Computed values

[r²SCAN] lanthanum scandium sulfide (LaScS3) [Cmcm, orthorhombic]: formation energy from the elements = -2.38 eV/atom
[r²SCAN] strontium nickel carbide (Sr3NiC6) [P6_3/m, hexagonal]: formation energy from the elements = -0.17 eV/atom
[r²SCAN+rVV10] Au3InSb2 [P-62m]: formation energy from the elements = -0.09 eV/atom
[r²SCAN] lithium thorium nitride (Li2ThN2) [P-3, trigonal]: formation energy from the elements = -1.21 eV/atom
[r²SCAN] LiInBr2 [I-42d]: formation energy from the elements = -1.19 eV/atom
[r²SCAN] TcRu2 intermetallic [P6_3/mmc, hexagonal]: formation energy from the elements = -0.06 eV/atom
[r²SCAN] C3 Ca3 S1 [P2_1, monoclinic]: formation energy from the elements = -0.86 eV/atom
[r²SCAN] Mg2PdCd intermetallic [Fm-3m, cubic]: formation energy from the elements = -0.41 eV/atom
[r²SCAN] strontium magnesium fluoride (SrMg2F6) [P-31m, trigonal]: formation energy from the elements = -3.95 eV/atom
[r²SCAN] BaAuPb2Bi intermetallic [I4mm, tetragonal]: formation energy from the elements = -0.45 eV/atom
[r²SCAN] O11 Pb2 Rb2 Si4 [C2, monoclinic]: formation energy from the elements = -2.53 eV/atom
[r²SCAN+rVV10] tellurium dioxide [P2_1, monoclinic], without spin polarization: formation energy from the elements = -1.10 eV/atom [observed: TeO2 (P41212): formation enthalpy = -322.7 kJ/mol]
[r²SCAN] uranium cobalt carbide (UCoC2) [P4/nmm, tetragonal]: formation energy from the elements = -0.17 eV/atom
[r²SCAN] Ti2Pd3 intermetallic [Cmcm, orthorhombic]: formation energy from the elements = -0.62 eV/atom
[r²SCAN+rVV10] Cl2 I3 Nb1 [Imm2, orthorhombic]: formation energy from the elements = -0.89 eV/atom
[r²SCAN+rVV10] F1 H5 O2 [P2_1/m, monoclinic]: formation energy from the elements = -1.23 eV/atom